{"compound": "LuNbO4", "space_group": "P2/c", "method": "MACE-MPA-0 (machine-learned potential)", "bulk elastic modulus [GPa]": 148}
{"compound": "WMoS2Se2", "space_group": "P-6m2", "system": "+1.5% biaxial strain in the (0001) plane", "method": "rev-vdW-DF2", "volume per atom [Å^3/atom]": 19.9}
{"compound": "HfZrVSe₆", "space_group": "P3m1, trigonal", "method": "DFT (PBEsol)", "ρ [g/cc]": 6.604, "mean NN distance [Å]": 2.675, "cell length a [Å]": 4.158, "cell parameter along the c axis [Å]": 13.34, "Se-site bond distance averaged over the first neighbor shell [Å]": 3.065}
{"compound": "anatase TiO₂", "space_group": "I4₁/amd, tetragonal", "system": "shear strain of +1.5% between the [100] and [001] directions", "method": "DFT (PBEsol)", "remark": "without LO-TO splitting", "highest Γ-point phonon frequency [1/cm]": 622, "observed": "unstrained TiO2 (anatase, I41/amd): highest zone-centre phonon 639 cm⁻¹ (powder, Raman)"}
{"compound": "Hf₅Zr₂N₇", "space_group": "C2/m, monoclinic", "system": "(010)-plane biaxial strain: +2%, cell clamped out of plane", "method": "DFT (PBE)", "electronic density of states near the Fermi level (within about 0.4 eV) [states/eV per atom]": 0.322, "strain energy Es [meV per atom]": 16.83, "average in-plane stress (tensile positive) [GPa]": 11.29}
{"compound": "Ga₄SbP₄As", "space_group": "R3m, rhombohedral", "method": "PET-MAD-S 1.6 (machine-learned potential)", "remark": "without LO-TO splitting", "highest Γ-point phonon frequency [1/cm]": 362}
{"compound": "WO₃", "space_group": "P4/nmm, tetragonal", "method": "SevenNet-0 (machine-learned potential)", "lowest q = 0 optical phonon frequency ν_opt (minus sign if imaginary) [1/cm]": -33.06}
{"compound": "RuCoAl₂", "space_group": "Fm3̄m, cubic", "method": "DFT (PBE)", "volume per atom [Å^3/atom]": 12.6}
{"compound": "GeSiN2O", "space_group": "Cm", "system": "-2.4% uniaxial strain along [001]", "method": "GLLB-SC", "calculated direct band gap [eV]": 5.958}
{"compound": "Fe3Co3Pb2C2", "space_group": "Pmmm", "method": "DFT (PBEsol)", "E_f [eV/atom]": 0.23}
{"compound": "TaMoSe₂Te₂", "space_group": "P3m1, trigonal", "system": "(0001) in-plane biaxial strain of +1.2%", "method": "DFT (LDA)", "calculated VBM–CBM gap [eV]": 0.00}
{"compound": "HfMo2CN2", "space_group": "P-3m1", "method": "DFT (PBEsol)", "ρ [g/cc]": 10.86, "mean NN distance [Å]": 2.184, "cell length a [Å]": 3.101, "cell parameter along the c axis [Å]": 7.532, "average nearest-neighbor distance at the 6-coordinate Mo site [Å]": 2.186}
{"compound": "Ni₂ZnSi", "space_group": "Fm3̄m, cubic", "method": "DFT (r2SCAN)", "electronic density of states near the Fermi level (within about 0.2 eV) [states/eV per atom]": 0.413, "mean magnitude of the group velocity on the Fermi surface [10⁵ m/s]": 7.240, "Voigt–Reuss–Hill shear modulus [GPa]": 52.94, "Young's modulus (Voigt–Reuss–Hill average) [GPa]": 145.9, "C11 [GPa]": 226.0, "C12 [GPa]": 185.4}
{"compound": "FeTe", "space_group": "Cmcm, orthorhombic", "system": "with the lattice vectors of VTe", "method": "DFT (r2SCAN)", "electronic density of states near the Fermi level (within about 0.4 eV) [states/eV per atom]": 0.854, "maximum local spin moment [Bohr magnetons]": 3.016, "observed": "unstrained FeTe (P4/nmm): ordered moment 2 μB (for Fe)"}
{"compound": "Nb₂AsP", "space_group": "Cc, monoclinic", "system": "(001) in-plane biaxial strain of -1.6%", "method": "MACE-MPA-0 (machine-learned potential)", "strain energy Es [meV per atom]": 10.47, "average in-plane stress (tensile positive) [GPa]": -6.579}
{"compound": "Cu2SSe", "space_group": "P3m1", "system": "+2% biaxial strain in the (0001) plane, other dimensions held", "method": "DFT (PBE)", "electronic density of states near the Fermi level (within about 0.4 eV) [states/eV per atom]": 0.349}
{"compound": "CoAuZn₃", "space_group": "P3m1, trigonal", "method": "DFT (PBEsol)", "electronic density of states near the Fermi level (within about 0.2 eV) [states/eV per atom]": 0.614}
{"compound": "CoNiSi₄", "space_group": "C2/m, monoclinic", "system": "(001) in-plane biaxial strain of +2%", "method": "DFT (LDA)", "longest center-to-vertex distance in the Co coordination polyhedron [Å]": 2.323, "perpendicular strain ε⊥ along the (001) normal [%]": -1.869}
{"compound": "MgCdHgTe₃", "space_group": "P3m1, trigonal", "method": "revPBE", "volume per atom [Å^3/atom]": 37.0}
{"compound": "Cd3PSb", "space_group": "Pmm2", "system": "+1% biaxial strain in the (001) plane", "method": "DFT (r2SCAN)", "electronic density of states near the Fermi level (within about 0.2 eV) [states/eV per atom]": 0.156}
{"compound": "AsCu₃", "space_group": "Pm3̄m, cubic", "method": "MACE-MPA-0 (machine-learned potential)", "volume per atom [Å^3/atom]": 13.3, "observed": "AsCu3 (P-3c1): volume 13.48 Å³/atom (diffraction)"}
{"compound": "KAgTe", "space_group": "P4/nmm, tetragonal", "method": "PET-MAD-S 1.6+D3(BJ) (machine-learned potential)", "lowest q = 0 optical phonon frequency ν_opt (minus sign if imaginary) [1/cm]": 34.01}
{"compound": "MoGeSi", "space_group": "I4mm", "system": "+2.4% biaxial strain in the (001) plane", "method": "PET-OMat-S (machine-learned potential)", "volume per atom [Å^3/atom]": 15.0}
{"compound": "PdSe₂", "space_group": "Pa3̄, cubic", "system": "(001) in-plane biaxial strain of +1.5%", "method": "vdW-DF-cx", "electronic density of states near the Fermi level (within about 0.4 eV) [states/eV per atom]": 0.564}